Calculated properties

formula, symmetry, functional, result, observed
corundum-type Mg₄Ta₂O₉, "P3̄c1, trigonal", MS2, cell parameter a 5.148 Å; lattice parameter c 13.988 Å, "a = 5.165, c = 14.046 Å (diffraction)"
CdI2-type FeI₂, -, rVV10, cell parameter a 4.043 Å; lattice parameter c 6.679 Å, "a = 4.04, c = 6.75 Å (CdI2 type)"
Li2TiGeO5, P4/nmm, HSE06, calculated smallest valence-to-conduction band separation at the same k-point 5.90 eV, -
GdNi, "Cmcm, orthorhombic", r2SCAN0, average volume per atom 20.5 Å³ per atom, volume = 20.66 Å³/atom (diffraction)
yellow-phase CsPbI₃, -, B3LYP, calculated bandgap energy 3.66 eV, -
cubic SrF₂, "Fm3̄m, cubic", r2SCANh, calculated bandgap energy 8.64 eV, -
TiMn₂ Laves phase, -, B3LYP, average volume per atom 16.0 Å³ per atom, volume = 13.38 Å³/atom (diffraction)
post-perovskite CaPtO₃, -, PBE0, elastic constant C33 351 GPa; elastic constant C44 71.2 GPa; elastic constant C66 89.1 GPa, -
rock-salt AgBr, Fm-3m, r2SCANh, long-wavelength transverse optical (TO) phonon frequency 80.9 1/cm, zone-centre TO phonon = 80 cm⁻¹ (infrared reflectivity oscillator fit)
olivine LiNiPO₄, -, PBE0, highest zone-center phonon frequency with LO-TO splitting 1195 1/cm, -
wolframite-type MgWO4, P2/c, AM05, elastic constant C33 275 GPa; elastic constant C44 71.6 GPa; elastic constant C66 40.3 GPa, -
ZrGeTe₄, "Cmc2₁, orthorhombic", PBE0, calculated bandgap energy 1.54 eV, band gap = 0.5 eV (photoresponse onset)